GeSc2SeTe3 [R3m] was studied in rVV10, where its density of states within about 0.2 eV of the Fermi level equals 0.933 states/eV per atom.

tetragonal ordered PtGe<sub>0.5</sub>Si<sub>0.5</sub> [P4/mmm, tetragonal] was studied in r²SCAN, where its density of states within about 0.2 eV of the Fermi level equals 0.393 states/eV per atom and its mean Fermi velocity equals 8.496 10⁵ m/s.

hexagonal Nb1 S4 Sb1 [P-6m2, hexagonal] (+1% biaxial strain in the (0001) plane) was studied in PBE+D3(BJ), where its density of states within about 0.2 eV of the Fermi level equals 0.675 states/eV per atom.

orthorhombic Cs4 Ge3 S3 [Fmm2, orthorhombic] (at 0.5 GPa) was studied in r²SCAN, where its density of states within about 0.2 eV of the Fermi level equals 0.262 states/eV per atom.

Within GGA-PBE, orthorhombic Co1 Mo1 Ni1 Si6 [Imm2, orthorhombic] is found to have a density of states within about 0.2 eV of the Fermi level of 0.276 states/eV per atom.

Within WC, tetragonal Ba1 K1 O6 Ti2 [P4/mmm, tetragonal] (+2.4% biaxial strain in the (001) plane) is found to have a density of states within about 0.2 eV of the Fermi level of 0.488 states/eV per atom.

tetragonal O2 Ru1 [P4<sub>2</sub>/mnm, tetragonal] was studied in GGA-PBE, where its density of states within about 0.2 eV of the Fermi level equals 0.596 states/eV per atom, its Drude plasma energy (mean over directions) equals 3.466 eV, its Drude plasma energy (in the basal plane) equals 3.445 eV, its Drude plasma energy (along c) equals 3.508 eV, its resistivity times mean free path, ρλ (mean over directions) equals 12.18 10⁻¹⁶ Ω m² and its resistivity times mean free path, ρλ (in the basal plane) equals 12.62 10⁻¹⁶ Ω m². Experiment gives it a plasma energy of 5.22 eV (Drude term of Drude-Lorentz fit, bulk) and a plasma energy of 3.16 eV (in the basal plane, for light polarised along a, at 10 K and at room temperature, from optical reflectivity, on a single crystal).

Within GGA-PBEsol, a nanosheet of Re1 Se4 W1 (+1.2% biaxial strain in its plane) is found to have a density of states within about 0.2 eV of the Fermi level of 0.264 states/eV per atom, an energy relative to the unstrained cell of 4.246 meV/atom and a mean in-plane stress, positive in tension of 1.766 N/m.

RbLaIrO4 [I4mm] was studied in r²SCAN, where its density of states within about 0.2 eV of the Fermi level equals 0.593 states/eV per atom.

Within GGA-PBEsol, orthorhombic Si4 Ta1 Ti2 V1 [Pmmm, orthorhombic] (+1.2% uniaxial strain along [100]) is found to have a density of states within about 0.2 eV of the Fermi level of 0.582 states/eV per atom, an energy relative to the unstrained cell of 0.915 meV/atom and a uniaxial stress, positive in tension of 1.868 GPa.

trigonal ordered GeS<sub>1.5</sub>Te<sub>0.5</sub> [P3m1, trigonal] was studied in vdW-DF-C09, where its density of states within about 0.2 eV of the Fermi level equals 0.361 states/eV per atom.

Within DFT-LDA, orthorhombic Nb1 Si6 Ta2 [C222, orthorhombic] is found to have a density of states within about 0.2 eV of the Fermi level of 0.349 states/eV per atom.

TiWAlC [P-6m2] (at 8 GPa) was studied in r²SCAN, where its density of states within about 0.2 eV of the Fermi level equals 0.521 states/eV per atom.

Within WC, a nanosheet of Ni1 O1 (+1.2% uniaxial strain in its plane, at right angles to a shortest lattice vector) is found to have a density of states within about 0.2 eV of the Fermi level of 0.687 states/eV per atom, a spin polarisation near the Fermi level of -39.16 % and a largest spin moment on one atom of 0.860 μB.

CuCrAsI [R3m] was studied in RPBE, where its density of states within about 0.2 eV of the Fermi level equals 0.207 states/eV per atom, its mean Fermi velocity equals 2.215 10⁵ m/s, its spin polarisation near the Fermi level equals 99.73 % and its largest spin moment on one atom equals 3.217 μB.

Within r²SCAN, trigonal C3 Hf1 Mo1 Ta1 [P3m1, trigonal] (+4.5% shear strain between [1-100] and [11-20]) is found to have a density of states within about 0.2 eV of the Fermi level of 0.379 states/eV per atom, an energy relative to the unstrained cell of 14.42 meV/atom and a shear stress of 9.020 GPa.